First-principles data

We ran r2SCAN+rVV10 on Sn2V in Fddd (spin polarization neglected) and found that its volume per atom is 19.9 Å^3/atom. When Sn2V (Fddd) is measured, the volume is 20.24 Å³/atom (diffraction).
When Co2F6Sr in P-31m is calculated with r2SCAN+rVV10, the bulk elastic modulus is 78 GPa.
We ran r²SCAN on a (11-20)-oriented surface of Cu17Sc2 in R-3m and found that its surface energy γ is 1.52 J/m^2.
When Cu2NaNbS4 in Ama2 is calculated with r²SCAN (remark: no self-trapped carrier was found), the energy gain upon hole self-trapping is 0.00 eV.